Calculated properties

Formula, Symmetry, Case, observed, Theory, Result
InPtTb, P-62m, -, -, DFT (PBE), enthalpy of formation -1.0 eV atom⁻¹
CuIK2O6, Fm-3m, -, -, r2SCAN+rVV10, cell volume per atom 12 Å³ per atom
CsF7KV, Pmmn, -, -, r2SCAN+U, enthalpy of formation -3.0 eV atom⁻¹
rhombohedral arsenous iodide, -, -, "refractive index 2.59 (hexagonal, at 589 nm, in the basal plane, approximate)", "r2SCAN, of the electrons alone", index of refraction (n) 2.466; optical anisotropy Δn 0.313
Ca3InN3, P63/m, -, -, DFT (r2SCAN), density 3.82 g/cm3; E_coh per atom 4.02 eV atom⁻¹
BaCa(CO3)2 (barium calcium carbonate), P21/m, -, volume 13.32 Å³/atom (diffraction), DFT (r2SCAN), cell volume per atom 13 Å³ per atom
B2FeO4, P-1, element: Fe, -, r2SCAN+U+V, "average U value from linear response theory with r²SCAN 6.29 eV; mean linear-response V (metal–ligand, r2SCAN) 0.72 eV"
Ti2N2IBr, P2/c, -, -, r2SCAN+rVV10, theoretical band gap 0.6 eV
Pb9Rb4, I4mm, -, Pb9Rb4 (P21/m): volume 40.26 Å³/atom (diffraction), DFT (r2SCAN), cell volume per atom 44 Å³ per atom
LaNi9Si2, I41/amd, -, -, DFT (r2SCAN), density 8.14 g/cm3; E_hull (compound itself excluded from the hull) -30 meV atom⁻¹; E_coh per atom 5.03 eV atom⁻¹; electronic density of states at the Fermi level N(E_F) 0.54 per eV per atom
HO7Sb2V, P-1, -, -, r2SCAN+U, cell volume per atom 11 Å³ per atom
NbSiO4, I41/amd, -, -, DFT (PBE), cell volume per atom 11 Å³ per atom